Simulation summary

- SrMgZn (space group P4/nmm): DFT-HSE06 (remark: without LO-TO splitting) highest zone-center phonon frequency 217 cm⁻¹
- CdZn4SSe4 (space group I-4m2): DFT-HSE06 (remark: without LO-TO splitting) highest zone-center phonon frequency 295 cm⁻¹
- Zn7S3Te4 (space group Imm2): DFT-PBEsol (remark: without LO-TO splitting) highest zone-center phonon frequency 322 cm⁻¹
- yttrium dialuminide (YAl2) (space group P6/mmm), +2% equibiaxial strain in (0001): DFT (LDA) (remark: without LO-TO splitting) highest zone-center phonon frequency 340 cm⁻¹
- Cu2SnSiO6 (space group Pmm2): HSE06+D3(BJ) (remark: not the ground state; without LO-TO splitting) highest zone-center phonon frequency 989 cm⁻¹
- AgInSn2 (space group P4/mmm), applied [100]–[001] shear of +2.25%: AM05 (remark: without LO-TO splitting) highest zone-center phonon frequency 120 cm⁻¹
- Mn2RhB2 (space group Cmmm): SevenNet-0 (machine-learned potential) (remark: doubtful: it relaxed to a cell whose proportions differ from the given one's by over 8%; without LO-TO splitting) highest zone-center phonon frequency 600 cm⁻¹
- RuAl5 (space group P-3m1): DFT-PBEsol (remark: without LO-TO splitting) highest zone-center phonon frequency 354 cm⁻¹
- LiNbO3-type ZnTiO3 (space group R3c), -4.5% uniaxial strain along [0001]: r2SCAN+D3(BJ)-ATM (remark: without LO-TO splitting) highest zone-center phonon frequency 797 cm⁻¹
- lonsdaleite-type tin, -0.5% equibiaxial strain in (0001): vdW-DF2 (remark: without LO-TO splitting) highest zone-center phonon frequency 164 cm⁻¹ [observed: unstrained Sn (β-Sn, I41/amd): highest zone-centre phonon 132.5 cm⁻¹ (Γ5 mode, neutron scattering)]
- MgNiAgIn (space group F-43m): DFT-PBEsol (remark: without LO-TO splitting) highest zone-center phonon frequency 244 cm⁻¹
- In2TeS4 (space group C2/m), -1.5% biaxial strain in the (001) plane: DFT (LDA) (remark: without LO-TO splitting) highest zone-center phonon frequency 351 cm⁻¹
- La2TaNb3Ir4 (space group C222): DFT-PBEsol (remark: without LO-TO splitting) highest zone-center phonon frequency 276 cm⁻¹
- NaAgGa2Te4 (space group I-4), (001) plane strained biaxially by -2.25%, remaining dimensions unchanged: DFT-PBEsol (remark: without LO-TO splitting) highest zone-center phonon frequency 218 cm⁻¹
- Rh2Ni (space group Immm): PET-OMAD-S (machine-learned potential) (remark: without LO-TO splitting) highest zone-center phonon frequency 236 cm⁻¹
- TaW3Mo4 (space group Pmmm), -0.75% equibiaxial strain in (100): DFT-HSE06 (remark: without LO-TO splitting) highest zone-center phonon frequency 283 cm⁻¹
- alpha-cadmium sulfate (space group Pmn21), under 4 GPa: DFT-PBEsol (remark: without LO-TO splitting) highest zone-center phonon frequency 1136 cm⁻¹
- scandium(III) selenide (Sc2Se3) (space group C2/m): MACE-MPA-0+D3(BJ) (machine-learned potential) (remark: without LO-TO splitting) highest zone-center phonon frequency 295 cm⁻¹
- tetragonal scheelite bismuth vanadate: DFT-PBEsol (remark: without LO-TO splitting) highest zone-center phonon frequency 806 cm⁻¹ [observed: BiVO4 (monoclinic, C2/c): highest zone-centre phonon 825 cm⁻¹ (powder, Raman spectroscopy)]
- ordered BeTe0.75Se0.25 (space group Amm2), +3% equibiaxial strain in (010): DFT-PBEsol (remark: without LO-TO splitting) highest zone-center phonon frequency 505 cm⁻¹
- magnesium boron nitride (Mg3BN3) (space group P63/mmc), uniaxial strain ∥ [1-100]: +3%, transverse dimensions constant: DFT-r2SCAN (remark: without LO-TO splitting) highest zone-center phonon frequency 1830 cm⁻¹
- ordered Ge1.5Sn1.5C (space group Cm): DFT-PBEsol (remark: without LO-TO splitting) highest zone-center phonon frequency 600 cm⁻¹
- ScAgAlSn (space group Pmmm), on the lattice of ScAgGaSn: DFT-HSE06 (remark: without LO-TO splitting) highest zone-center phonon frequency 272 cm⁻¹
- V4N (space group Cmmm): PET-OMat-S (machine-learned potential) (remark: without LO-TO splitting) highest zone-center phonon frequency 731 cm⁻¹